Calculated properties

IrRhAl2 in P4/mmm, 1 + 1 superlattice by DFT (PBEsol) → phonon-limited basal-plane resistivity at 300 K 5.484 uOhm cm, phonon-limited electrical resistivity ρc at 300 K 5.802 uOhm cm, dimensionless electron–phonon coupling λel-ph 0.156, electron mean free path at 300 K 57.12 nm
NaCl-type ScS, uniaxial [001] strain of +2.4% by r2SCAN meta-GGA (remark: doubtful) → phonon-limited basal-plane resistivity at 300 K 49.36 uOhm cm, phonon-limited electrical resistivity ρc at 300 K 69.72 uOhm cm, dimensionless electron–phonon coupling λel-ph 1.599, electron mean free path at 300 K 1.871 nm [lab value: unstrained ScS (Fm-3m): resistivity 20 μΩ cm (300 K); unstrained ScS (rocksalt, Fm-3m): electron–phonon coupling constant 0.61 (ceramic, by McMillan's formula, specific heat with McMillan formula)]
D022 TaAl3 in I4/mmm by DFT (PBEsol) (remark: doubtful) → phonon-limited basal-plane resistivity at 300 K 24.33 uOhm cm, phonon-limited electrical resistivity ρc at 300 K 22.42 uOhm cm, dimensionless electron–phonon coupling λel-ph 0.120, electron mean free path at 300 K 30.02 nm [lab value: resistivity 141.9 μΩ cm]
Hf2Ni in No. 140 by DFT (PBEsol) → phonon-limited basal-plane resistivity at 300 K 124.7 uOhm cm, phonon-limited electrical resistivity ρc at 300 K 99.95 uOhm cm, dimensionless electron–phonon coupling λel-ph 0.587, electron mean free path at 300 K 2.159 nm
TiW2 in I4/mmm by DFT (PBEsol) → phonon-limited basal-plane resistivity at 300 K 9.698 uOhm cm, phonon-limited electrical resistivity ρc at 300 K 21.45 uOhm cm, dimensionless electron–phonon coupling λel-ph 0.562, electron mean free path at 300 K 6.841 nm
NaTl-type LiGa, biaxial ε∥ = -2%, (001) plane by DFT (PBEsol) (remark: doubtful) → phonon-limited basal-plane resistivity at 300 K 38.73 uOhm cm, phonon-limited electrical resistivity ρc at 300 K 34.41 uOhm cm, dimensionless electron–phonon coupling λel-ph 0.327, electron mean free path at 300 K 17.43 nm
OsO2 in P42/mnm, at 10 GPa by r2SCAN meta-GGA → phonon-limited basal-plane resistivity at 300 K 15.89 uOhm cm, phonon-limited electrical resistivity ρc at 300 K 21.14 uOhm cm, dimensionless electron–phonon coupling λel-ph 0.315, electron mean free path at 300 K 11.58 nm [lab value: OsO2 (P42/mnm) at ambient pressure: resistivity 22.4 μΩ cm (single crystal, 295 K), resistivity 15 μΩ cm (295 K)]
Ti2GaC MAX phase in No. 194, keeping the Ti2AlC lattice by DFT (PBEsol) → phonon-limited basal-plane resistivity at 300 K 10.54 uOhm cm, phonon-limited electrical resistivity ρc at 300 K 47.03 uOhm cm, dimensionless electron–phonon coupling λel-ph 0.173, electron mean free path at 300 K 12.55 nm
AlB2-type TiB2 in P6/mmm, -4.5% biaxial strain in the (0001) plane by DFT (PBEsol) → phonon-limited basal-plane resistivity at 300 K 4.095 uOhm cm, electron mean free path at 300 K 53.49 nm [lab value: unstrained TiB2 (P6/mmm): resistivity 6.6 μΩ cm (single crystal, 298 K, four-point ac impedance)]
Cu, biaxial ε∥ = +1.6%, (001) plane by r2SCAN meta-GGA → phonon-limited basal-plane resistivity at 300 K 1.738 uOhm cm, phonon-limited electrical resistivity ρc at 300 K 1.760 uOhm cm, dimensionless electron–phonon coupling λel-ph 0.128, electron mean free path at 300 K 39.14 nm [lab value: unstrained Cu (Fm-3m): resistivity 1.68 μΩ cm (bulk), electron–phonon coupling constant 0.13 (tunnelling); unstrained Cu (fcc, Fm-3m): resistivity 1.7 μΩ cm (bulk)]
NbTiCN in No. 156, keeping the NbWCN lattice by r2SCAN meta-GGA (remark: doubtful) → phonon-limited basal-plane resistivity at 300 K 76.15 uOhm cm, phonon-limited electrical resistivity ρc at 300 K 168.9 uOhm cm, dimensionless electron–phonon coupling λel-ph 0.976, electron mean free path at 300 K 1.450 nm
NiRu in No. 166 by DFT (PBEsol) → phonon-limited basal-plane resistivity at 300 K 10.22 uOhm cm, phonon-limited electrical resistivity ρc at 300 K 11.06 uOhm cm, dimensionless electron–phonon coupling λel-ph 0.477, electron mean free path at 300 K 5.047 nm
MoCu in P4/mmm by DFT (PBEsol) (remark: doubtful) → phonon-limited basal-plane resistivity at 300 K 7.858 uOhm cm, phonon-limited electrical resistivity ρc at 300 K 24.93 uOhm cm, dimensionless electron–phonon coupling λel-ph 0.518, electron mean free path at 300 K 6.179 nm
AlB2-type HfB2 by r2SCAN meta-GGA → phonon-limited basal-plane resistivity at 300 K 4.752 uOhm cm, phonon-limited electrical resistivity ρc at 300 K 5.761 uOhm cm, dimensionless electron–phonon coupling λel-ph 0.137, electron mean free path at 300 K 45.80 nm [lab value: resistivity 10 μΩ cm]
NaAlSi in P4/nmm by DFT (PBEsol) (remark: doubtful) → phonon-limited basal-plane resistivity at 300 K 63.66 uOhm cm, phonon-limited electrical resistivity ρc at 300 K 1964 uOhm cm, dimensionless electron–phonon coupling λel-ph 0.312, electron mean free path at 300 K 7.171 nm [lab value: resistivity 900 μΩ cm (anti-PbFCl type, tetragonal, single crystal, in the basal plane, 300 K, four-terminal resistivity), resistivity 19700 μΩ cm (tetragonal anti-PbFCl type, along c, 300 K, electrical transport)]
delta′-NbN in P63/mmc, +2% biaxial strain in the (0001) plane by r2SCAN meta-GGA → phonon-limited basal-plane resistivity at 300 K 20.79 uOhm cm, phonon-limited electrical resistivity ρc at 300 K 16.19 uOhm cm, dimensionless electron–phonon coupling λel-ph 0.213, electron mean free path at 300 K 13.32 nm [lab value: unstrained NbN (Fm-3m): electron–phonon coupling constant 0.906 (by McMillan's formula); unstrained NbN (cubic, Fm-3m): resistivity 58 μΩ cm; unstrained NbN (phase not stated): resistivity 58 μΩ cm]